DFT (r2SCAN) run on ScSbO4 (Cmmm, no. 65) finished: atomic volume = 11.9 Å3/atom
r2SCANh run on HgNi3O4 (P-3m1) finished: atomic volume = 10.7 Å3/atom
DFT (r2SCAN) run on ZrTiCr2Ge2 (I4mm, no. 107) finished: atomic volume = 16.4 Å3/atom
DFT (r2SCAN) run on Zn3GeO5 (P2_1, no. 4) finished: atomic volume = 12.7 Å3/atom
r2SCAN+rVV10 run on (O2)2Al4(F2)F14 (Pm, no. 6) finished: atomic volume = 11.7 Å3/atom
r2SCAN+U+rVV10 run on Ni2SnRuO6 (R3) finished: atomic volume = 10.5 Å3/atom
r2SCAN+U run on YTiO3 (R-3, no. 148) finished: atomic volume = 12.6 Å3/atom; vs lab value: YTiO3 (Pnma): volume 11.55 Å³/atom (293 K, diffraction)
r2SCAN+U run on GaTi3O6 (Pmn2_1, no. 31) finished: atomic volume = 11.6 Å3/atom
r2SCAN+rVV10 run on TaNb2Se5 (P2_1/m, no. 11), no spin finished: atomic volume = 21.0 Å3/atom
DFT (r2SCAN) run on Mg2Ta2O5 (P-3m1, no. 164) finished: atomic volume = 10.8 Å3/atom
DFT (r2SCAN) run on Pb2HgF6 (Cmce) finished: atomic volume = 15.5 Å3/atom
r2SCAN+rVV10 run on ZnFeAl2Te6 (P-1, no. 2) finished: atomic volume = 31.7 Å3/atom
r2SCAN+rVV10 run on Zn2Sb2S5 (Pm, no. 6) finished: atomic volume = 23.2 Å3/atom
DFT (r2SCAN) run on Ba2Y2S5 (C2/m, no. 12) finished: atomic volume = 28.0 Å3/atom
r2SCAN+rVV10 run on Bi2MoO5 (Pca2_1, no. 29) finished: atomic volume = 14.7 Å3/atom
DFT (PBEsol) run on Zr4CrCo3As4 (Pm) finished: atomic volume = 15.0 Å3/atom
r2SCAN+U run on Cu3Co9O16 (C222, no. 21) finished: atomic volume = 9.3 Å3/atom
DFT (r2SCAN) run on Zr6AlGe (P2_1/m, no. 11) finished: atomic volume = 21.3 Å3/atom
r2SCAN+rVV10 run on ZrPS4Cl (P-1) finished: atomic volume = 24.0 Å3/atom
r2SCAN+U+rVV10 run on CoSbF6 (P-1) finished: atomic volume = 13.7 Å3/atom
DFT (r2SCAN) run on TiTaMn2 (Fm-3m, no. 225) finished: atomic volume = 13.6 Å3/atom
DFT (r2SCAN) run on Be7Ni8Cr14Sn2O40 (P1) finished: atomic volume = 9.7 Å3/atom
r2SCAN+rVV10 run on ZrWO5 (P21/c) finished: atomic volume = 12.7 Å3/atom
r2SCAN+rVV10 run on RuO3 (Pnma, no. 62) finished: atomic volume = 10.8 Å3/atom